According to PET-MAD-S 1.6 (machine-learned potential), a neutral vacant N site (Va_N) (next to 5 Hf and 1 Ti) in TiHf₆N₇ in No. 148 (28-atom simulation cell, with respect to the elemental phases) has a formation enthalpy of 3.26 eV.
At the HSE level, CrVGe₂O₈ in No. 44 shows a net magnetization of 0.25 Bohr magnetons per atom.
According to HSE, the (100) surface of Mo₂Ti₂N₃ in No. 139 (film thickness 8.4 Å) has a mean density of states in a window of roughly ±0.2 eV centred on EF of 0.313 states/eV per atom.
Experiment gives undoped In5AgTe8 (P-42m) a band gap of 1.11 eV (optical). At the HSE level, a Sb-for-Te substitution (Sb_Te) (next to 1 Ag and 2 In) in In₅AgTe₈ in No. 111 (substitution level 1/16) shows a calculated maximum gap around the Fermi energy of 0.334 eV and a calculated occupied-unoccupied gap of 0.000 eV.
According to HSE, Sb substituting for Sn (7-fold site) in Pd2NiSn4 in R-3m (1 in 16) has an energy of substitution of 0.15 eV.
According to r²SCAN, the (101) surface of Y5CuGa4 in P4/mmm (10.2 Å film) has a mean density of states in a window of roughly ±0.2 eV centred on EF of 0.783 states/eV per atom.
According to GGA-PBEsol, the (100) surface of Ga₂Zn₂Y in No. 139 (film thickness 6.1 Å) (remark: doubtful) has a mean density of states in a window of roughly ±0.2 eV centred on EF of 0.532 states/eV per atom.
According to HISS, the (110) surface of Al₅TaTi₄ in No. 123 (film thickness 7.9 Å) has an E_vac − EF of 4.16 eV.
At the r²SCAN level, a Li-for-Cu substitution (Li_Cu) (next to 10 Cu and 2 Rh) in Cu₈Rh in No. 139 (substitution level 1/24) shows an a-axis lattice constant of 7.629 Å, a c lattice constant of 3.635 Å, an average of the 12 shortest interatomic distances from the doping site of 2.558 Å and a per-atom volume change ΔV/V0 of 0.020 %.
According to r²SCAN, a two-dimensional structure of Mo₂WS₅Te (remark: doubtful) has a CBM depth below vacuum of 3.77 eV.
According to rev-vdW-DF2, Bi₂K₂RbCs₃ in No. 156 has a calculated occupied-unoccupied gap of 0.000 eV.
At the HSE level, the (100) surface of NiSrSiN in No. 129 (film thickness 3.7 Å) (remark: doubtful) shows a calculated smallest direct gap of 0.536 eV.
At the HISS level, the (110) surface of Ga₂NP in No. 26 (film thickness 15.2 Å) shows an IP of 5.95 eV.
At the DFT-LDA level, a La-for-Y substitution (La_Y) in InY₃O in No. 194 (16.7% La doping) shows a mean density of states in a window of roughly ±0.4 eV centred on EF of 0.826 states/eV per atom.
Measurements on undoped MoO3 (α, orthorhombic) find a band gap of 3.0 eV (bulk, approximate value). According to r²SCAN, Bi substituting for Mo in MoO3-II in P21/m (12.5% Bi) has a calculated maximum gap around the Fermi energy of 1.226 eV and a calculated occupied-unoccupied gap of 1.226 eV.
At the r²SCAN level, BiPt₈PdSc₂ in No. 8 (near configuration) shows a minimum distance between the two palladium atoms of 2.817 Å.
According to HSE, a Ge-for-Bi substitution (Ge_Bi) (site 2 of 2) in bismuth orthotantalate in No. 2 (substitution level 1/4) has an energy of substitution of 1.31 eV.
According to HISS, the (110) surface of Cu₂PdY₃ in No. 123 (film thickness 9.7 Å) (remark: doubtful: it includes the strain energy of another functional's geometry) has a surface energy per unit area of 1.07 J m-2.
At the r²SCAN level, RuWO₄ in No. 65 shows a cell volume per atom of 10.9 Å³/atom.
According to GGA-PBEsol, SnPbSSe in No. 160 (remark: without LO-TO splitting) has a highest optical phonon frequency at Γ of 226 cm-1.
According to GGA-PBEsol, In₈PCAs₆ in No. 1 (near configuration) (remark: doubtful: the reference from which the result counts may be unsound) has a pair interaction energy E_int (negative values indicate attraction) of -0.001 eV.
According to DFT-LDA, the (100) surface of ZnMgO₂ in No. 129 (film thickness 9.0 Å) has an IP of 5.05 eV.
According to r²SCAN, the (101) surface of MnZrGe₂ in No. 129 (film thickness 10.4 Å) has an E_vac − EF of 4.69 eV.
At the HSE level, a film with its surfaces parallel to the (010) planes of Sc₆SiSe₅ (approximately 12 Å thick, {110} in cubic notation) shows a mean density of states in a window of roughly ±0.2 eV centred on EF of 0.451 states/eV per atom.
According to HSE, the (10-10) surface of HfOsAs in P-62m (5.6 Å film) (remark: doubtful: it includes the strain energy of another functional's geometry) has a surface energy per unit area of 2.18 J m-2.
According to TM, a neutral vacant Hf site (Va_Hf) in Hf₂MgC in No. 194 (32-atom simulation cell) has a mean density of states in a window of roughly ±0.4 eV centred on EF of 0.654 states/eV per atom.
At the HSE03 level, the (001) surface of AuLa₂ in No. 62 (film thickness 4.7 Å) shows a mean density of states in a window of roughly ±0.2 eV centred on EF of 1.460 states/eV per atom.
In the lab, bulk ZnCd2Se3 (alloy, P63mc) shows a band gap of 1.99 eV (295 K, photoluminescence). According to HSE12, the (110) surface of ZnCd₂Se₃ in No. 36 (film thickness 4.1 Å) has a calculated smallest direct gap of 3.580 eV.
At the GGA-PBEsol level, an As-for-S substitution (As_S) (next to 1 Ag, 2 Y and 1 Zr) in ZrAgYS₄ in No. 74 (substitution level 1/16) shows an energy of substitution of 2.79 eV.
In the lab, SrSiO3 (C2/c) shows a formation enthalpy of -1633.9 kJ/mol (298 K). At the DFT-LDA level, delta-strontium metasilicate (remark: doubtful: it includes the strain energy of another functional's geometry) shows a formation energy of -3.47 eV per atom.
At the rVV10 level, a two-dimensional structure of GaIn₇Se₈ in No. 8 (1 layer thick) shows a formation energy of -0.41 eV per atom.
At the HISS level, a neutral vacant W site (Va_W) in a sheet of MoWSeTe₃ (36-atom simulation cell) (remark: doubtful) shows a CBM depth below vacuum of 4.88 eV.